Computed values

* tetragonal Sn2GaZr5 [I4/mcm, no. 140], (101) surface plane, 12.2 Å film: BLYP work function 2.88 eV
* trigonal Zn2CdBe3Te6 [P3m1, no. 156], Cl substitutional on Te (site 2 of 6), 1 in 24: PBEsol substitution energy 0.56 eV
* TaHf2Si2, film with its surfaces parallel to the (100) planes, about 14 Å thick (on the ordered crystal's own axes): PBEsol density of states within about 0.2 eV of the Fermi level 0.701 states/eV per atom
* tetragonal Ca2LiNTe [P4/mmm, no. 123], neutral Li vacancy defect, 30-atom cell: r2SCAN theoretical widest gap near the Fermi level 0.915 eV, theoretical gap between filled and empty levels 0.000 eV
* BaIrRh2In4 [R-3m], (10-10) surface, 6.5 Å film: LDA work function 3.57 eV
* hexagonal Zn4NiY [P-6m2, no. 187], Ga substitutional on Zn (8-fold site), 4.17% Ga: HSE06 density of states within about 0.4 eV of the Fermi level 0.400 states/eV per atom
* orthorhombic Al6RhIr5 [Cmmm, no. 65], (010) surface plane, 6.3 Å film: PBEsol surface energy 2.20 J/m2
* hexagonal Ga9Co2Sr [P6/mmm, no. 191], Pd substitutional on Co, 1 in 4: rVV10 density of states within about 0.4 eV of the Fermi level 0.302 states/eV per atom
* trigonal MgCa2BaSi2O8 [P-3, no. 147], Na substitutional on Ca, 1 in 6: SOGGA net spin moment of the cell 0.999 μB, largest spin moment on one atom 0.170 μB
* VSnS4 [Imma]: r2SCAN+rVV10 density of states within about 0.4 eV of the Fermi level 0.440 states/eV per atom, spin polarisation near the Fermi level 77.13 %, largest spin moment on one atom 1.238 μB
* orthorhombic NiNbSi [Pnma, no. 62]: r2SCAN bulk modulus 221 GPa
* mcbirneyite (V2Cu3O8), Nb substitutional on vanadium, 1 in 4: r2SCAN net spin moment of the cell 6 μB, largest spin moment on one atom 0.698 μB
* tetragonal Cu4Sr4SbAs3 [I4mm, no. 107]: r2SCAN formation energy -0.78 eV/atom
* NbS2, sheet: PBEsol work function 5.39 eV
* orthorhombic GaLa [Cmcm, no. 63]: PBEsol volume 24.3 Å³/atom
* LiAlSe2 [Pna21], (010) surface, 8.3 Å film: r2SCAN theoretical smallest direct gap 3.529 eV; vs measured: bulk LiAlSe2 (Pna21): band gap = 3.6 eV (powder, optical band gap)
* Au2MnMg, film with its surfaces parallel to the (110) planes, about 9 Å thick: HSE03 work function 4.14 eV
* monoclinic ordered Zr0.5Ti0.5Se2 [P2/m, no. 10], Mg substitutional on Ti, 1 in 4: HSE06 density of states within about 0.4 eV of the Fermi level 0.270 states/eV per atom
* tetragonal PdLaMgSi2 [I-4m2, no. 119], neutral Mg-on-Pd antisite defect, 25-atom cell, from the pure elements: HSE06 (remark: doubtful: it includes the strain energy of another functional's geometry) formation energy 1.88 eV
* rhombohedral ordered Mg0.625Zn0.375O [R-3m, no. 166]: HSE06 theoretical widest gap near the Fermi level 3.839 eV, theoretical gap between filled and empty levels 3.839 eV
* zinc-blende FeN [F-43m]: PBEsol+DMFT largest lasting moment of a d shell in the paramagnet 0.286 μB, largest instantaneous moment of a d shell 1.826 μB, mass enhancement of the quasiparticles 1.415
* NbVO5 [Pnma]: PBEsol theoretical widest gap near the Fermi level 1.947 eV, theoretical gap between filled and empty levels 1.947 eV
* tetragonal V2Sc [I4/mmm, no. 139]: PBEsol+DMFT largest lasting moment of a d shell in the paramagnet 0.225 μB, largest instantaneous moment of a d shell 1.953 μB, mass enhancement of the quasiparticles 1.268
* tetragonal AlTlCu2Se4 [I-42m, no. 121], Cd substitutional on Cu, 1 in 8: SOGGA11 theoretical widest gap near the Fermi level 0.871 eV, theoretical gap between filled and empty levels 0.000 eV
* triclinic VHfTa2C3 [P1, no. 1]: r2SCAN density 12.11 g/cm³, mean distance to the nearest neighbour 2.123 Å, mean distance from V to its 4 nearest neighbours 2.091 Å, mean distance from Hf to its 4 nearest neighbours 2.234 Å
* Hf2SnS5Se [Cm]: PET-OMat-S+D3(BJ) (machine-learned potential) lowest optical phonon at the zone centre (negative if imaginary) 41.46 cm⁻¹
* hexagonal MnTaGe [P-62m, no. 189], (10-10) surface plane, 11.1 Å film: r2SCAN (remark: doubtful) work function 4.22 eV
* Mg3In2Ga [Cmmm], (010) surface, 20.4 Å film: HSEsol density of states within about 0.2 eV of the Fermi level 0.358 states/eV per atom
* monoclinic V3Si4Ge2 [C2, no. 5]: OFR2 (remark: doubtful: it includes the strain energy of another functional's geometry) energy of mixing from VSi2 and VGe2 in the P6222 structure 27.17 meV/atom
* orthorhombic Al2Fe5Si [Fmmm, no. 69], Ga substitutional on Al, 1 in 8: PBEsol density of states within about 0.4 eV of the Fermi level 0.775 states/eV per atom, net spin moment of the cell 0.008 μB, largest spin moment on one atom 2.122 μB
* monoclinic Ga3In2Sc2N7 [Cm, no. 8]: TPSS (remark: doubtful) hole mass (harmonic mean over directions) 0.703 m_e
* gillardite (H6Cu3NiO6Cl2), neutral native Ni interstitial, 36-atom cell: PBEsol (remark: doubtful: the cells may be in different spin or electronic states, so their differences needn't come from the stated change) net spin moment of the cell 5.974 μB